First-principles data

1. Sb4PO4Cl (space group C2/m, no. 12): SevenNet-l3i5 (machine-learned potential) (remark: without LO-TO splitting) highest zone-center phonon 493 cm-1
2. ordered GaTe0.25Se0.75 (space group P3m1, no. 156): PET-OMAD-S+D3(BJ) (machine-learned potential) (remark: without LO-TO splitting) highest zone-center phonon 301 cm-1
3. ScGaAl2N4 (space group P-42m): r2SCAN meta-GGA (remark: without LO-TO splitting) highest zone-center phonon 718 cm-1
4. HgIn2Se4 (space group I-4): PET-MAD-S 1.6 (machine-learned potential) (remark: without LO-TO splitting) highest zone-center phonon 213 cm-1
5. ZrGeSi2O8 (space group P3m1): PET-OMat-S (machine-learned potential) (remark: without LO-TO splitting) highest zone-center phonon 1183 cm-1
6. rock-salt AlAs (space group Fm-3m): PET-MAD-S 1.6 (machine-learned potential) (remark: without LO-TO splitting) highest zone-center phonon 194 cm-1 [lab value: AlAs (zinc blende, F-43m): highest zone-centre phonon 363 cm⁻¹ (Raman)]
7. B1 strontium monoxide: GGA-PBE (remark: without LO-TO splitting) highest zone-center phonon 193 cm-1 [lab value: highest zone-centre phonon 227 cm⁻¹ (infrared dielectric response)]
8. wurtzite InN (space group P63mc), +1.5% biaxial strain in the (0001) plane, other dimensions held: GFN1-xTB (tight binding) (remark: without LO-TO splitting) highest zone-center phonon 418 cm-1 [lab value: InN (F-43m): highest zone-centre phonon 457 cm⁻¹ (film, Raman scattering)]